DFT results

tin(II) monofluorophosphate (SnPO3F) (Cc); GGA-PBEsol; volume: 17.7 Å³ per atom [observed: SnPO3F (P21/c): volume = 14.88 Å³/atom (diffraction)]
rock-salt YBi (Fm-3m); r2SCAN+rVV10; volume: 31.1 Å³ per atom
huntite-type YSc3(BO3)4; r²SCAN; volume: 10.8 Å³ per atom
VCO4 (Cmm2); r2SCAN+D4; volume: 13.4 Å³ per atom
KBeB3N4 (C2); r²SCAN; volume: 13.5 Å³ per atom
Y2RuRhB4 (P21/m); GGA-PBE; volume: 12.6 Å³ per atom
Ce2ThO6 (Immm); r²SCAN; volume: 13.8 Å³ per atom
Na2AlBS4 (C2); r2SCAN+rVV10; volume: 19.2 Å³ per atom
LiCa4Rh3H12 (Im-3m); r²SCAN; volume: 9.8 Å³ per atom
beta-lead fluoride; r²SCAN; volume: 17.3 Å³ per atom [observed: volume = 18.02 Å³/atom (diffraction)]
Li2BiSb (P4/mmm); r²SCAN; volume: 22.8 Å³ per atom
ordered Na0.5Li0.5YO2 (C2); r²SCAN; volume: 13.2 Å³ per atom
Nd2Ti4O11 (C2/c); r²SCAN; volume: 12.3 Å³ per atom
Mg2AgAu (Fm-3m); r²SCAN; volume: 17.6 Å³ per atom
BaCu2As4 (I4/mmm), without spin polarization; r²SCAN; volume: 22.6 Å³ per atom
LiYMgSb2 (P3m1); r²SCAN; volume: 26.5 Å³ per atom
Tl3TaS4 (I-43m); r2SCAN+rVV10; volume: 28.0 Å³ per atom [observed: volume = 28.20 Å³/atom (diffraction)]
α-aluminum phosphate; r²SCAN; volume: 12.9 Å³ per atom [observed: volume = 12.89 Å³/atom (diffraction)]
LuNi2B (P6222); r²SCAN; volume: 12.8 Å³ per atom
ordered Cs0.5Rb0.5Br2.5Cl0.5 (Pmn21); r2SCAN+rVV10; volume: 34.9 Å³ per atom
BaAg2TiS4 (I-42m); r2SCAN+rVV10; volume: 23.6 Å³ per atom
SrLa3Cd2 (P4/mmm); r²SCAN; volume: 33.5 Å³ per atom
calcium bromide (CaBr2) (Pnma); r²SCAN; volume: 28.0 Å³ per atom [observed: CaBr2 (Pnnm): volume = 32.74 Å³/atom (diffraction)]
silicon diselenide (SiSe2) (I-42d); r2SCAN+rVV10; volume: 25.6 Å³ per atom [observed: SiSe2 (Ibam): volume = 28.25 Å³/atom (diffraction)]
tin dioxide (SnO2) (Pnma); r2SCAN+rVV10; volume: 12.8 Å³ per atom [observed: SnO2 (P42/mnm): volume = 11.92 Å³/atom (diffraction)]
La4Th (I4/m); r2SCAN+rVV10; volume: 34.5 Å³ per atom
Nb2B2O7(C2O4) (Cm); r2SCAN+rVV10; volume: 17.3 Å³ per atom
SrBi2O3(TeO3) (Cmc21); r²SCAN; volume: 16.0 Å³ per atom
bismuth monoxide (BiO) (R-3m); DFT-LDA; volume: 19.2 Å³ per atom
Mg2NiH4 (C2/c); r2SCAN+rVV10; volume: 9.4 Å³ per atom [observed: Mg2NiH4 (C2/m): volume = 9.81 Å³/atom (diffraction)]
TlCuO (Cmcm); r2SCAN+rVV10; volume: 18.0 Å³ per atom
NaPdGeH (P4/nmm); r²SCAN; volume: 15.9 Å³ per atom